{"formula": "NiO", "sg": "P42/mmc, no. 131", "case": "under uniaxial strain of +2% in the [100] direction, other dimensions fixed", "xc": "HSE06", "calculated band gap [eV]": 2.26, "experiment": "unstrained NiO (rocksalt (cubic), Fm-3m): band gap = 4.3 eV"}
{"formula": "HfN4Si2", "sg": "I-42d, no. 122", "xc": "HSE06@PBE", "calculated band gap [eV]": 4.26}
{"formula": "Cd2SeS", "sg": "P-4m2", "case": "+2% uniaxial strain along [100]", "xc": "PBE0@PBE", "calculated band gap [eV]": 2.32}
{"formula": "BO4V", "sg": "I-4, no. 82", "xc": "PBE", "calculated band gap [eV]": 2.82}
{"formula": "wurtzite-derived N2SiZn", "case": "+4.5% [010]/[001] shear strain", "xc": "HSE06@PBE", "calculated band gap [eV]": 4.56}
{"formula": "Ba3O9SnTi2", "sg": "Cmmm, no. 65", "xc": "PBE", "calculated band gap [eV]": 2.26}
{"formula": "Bi2GaO6Sc", "sg": "R3, no. 146", "case": "+1.6% uniaxial strain parallel to [11-20]", "xc": "LDA", "calculated band gap [eV]": 2.87}
{"formula": "TiSiC2", "sg": "P3m1", "case": "+1.5% biaxial strain in the (0001) plane", "xc": "RPBE", "calculated band gap [eV]": 1.12}
{"formula": "GaP2Y", "sg": "P3m1, no. 156", "xc": "PW91", "calculated band gap [eV]": 0.75}
{"formula": "BaO6SrTi2", "sg": "Pmm2, no. 25", "case": "+2.4% uniaxial strain parallel to [001]", "xc": "LDA", "calculated band gap [eV]": 2.04, "experiment": "Ba0.5Sr0.5TiO3 (alloy, Pm-3m): optical gap = 3.2 eV (film, spin-coated at 8000 rpm on Si, annealed at 850 C, Tauc plot from reflectance)"}
{"formula": "Mn3TeO6", "sg": "R-3", "case": "-2.25% biaxial strain in the (11-20) plane", "xc": "HSE06", "remark": "not the ground state", "calculated band gap [eV]": 1.99, "experiment": "Mn3TeO6 (R-3): optical gap = 2.6 eV (from a plot for an indirect gap, at room temperature, by diffuse reflectance, on a powder)"}
{"formula": "HfZnO3", "sg": "R32", "case": "+2.25% uniaxial strain along [0001]", "xc": "WC", "calculated band gap [eV]": 3.31}